When KZn2Ga (space group F-43m, No. 216) is calculated with PET-MAD-S 1.6 (machine-learned potential), the volume per atom is 22 Å³/atom.
We ran DFT-LDA on Ir and found that its volume per atom is 14 Å³/atom. As measured, it has a volume of 14.15 Å³/atom (diffraction).
We ran DFT (r2SCAN) on Pt2GeSi (space group P4/mmm, No. 123) (at 4 GPa) and found that its volume per atom is 15 Å³/atom.
We ran DFT (PBEsol) on Ga4Al4N7P (space group Cm, No. 8) (biaxially strained by -2.4% in the (010) plane) and found that its volume per atom is 12 Å³/atom.